When a GaIn2Sr4(10-11) slab (space group R-3m, No. 166) (14.3 Å film) is calculated with DFT-PBEsol, the mean density of states in a window of roughly ±0.2 eV centred on EF is 0.978 states/eV per atom.

When a gold-for-palladium substitution in L12 Pd3Sn (1 in 24) is calculated with DFT-HSE06, the theoretical E_LUMO − E_HOMO is 0.000 eV.

We ran DFT-r2SCAN on CdHg3S2SeTe (space group Imm2, No. 44) and found that its theoretical electronic band gap is 0.00 eV.

When a sulfur-for-tellurium substitution (site 2 of 2) in Pd13Te3 (space group Fd-3m, No. 227) (1 in 6) is calculated with r²SCAN+SOC, the mean density of states in a window of roughly ±0.4 eV centred on EF is 0.613 states/eV per atom.

We ran DFT-r2SCAN on a selenium-for-phosphorus substitution (site 1 of 2) in AlAs2B3P2 (space group P3m1, No. 156) (1 in 8) and found that its energy of substitution is 1.77 eV.

When a 2D slab of GeS (space group P3m1, No. 156) (2 layers) is calculated with LDA (VWN), the theoretical electronic band gap is 1.16 eV. In the lab, GeS (Pnma) shows a band gap of 1.6 eV (nanostructure, 60 layers, absorption edge).

We ran DFT-PBEsol on a sodium-for-aluminum substitution in chalcopyrite AgAlS2 (space group I-42d, No. 122) (6.25% Na) and found that its theoretical widest band gap in the vicinity of the Fermi level is 1.696 eV and its theoretical E_LUMO − E_HOMO is 0.000 eV. When undoped AgAlS2 (chalcopyrite, I-42d) is measured, the band gap is 3.13 eV.

When a BaGe2PdSi(1 0 0) slab (space group I4mm, No. 107) (4.5 Å film) is calculated with DFT (LDA), the theoretical electronic band gap is 0.00 eV.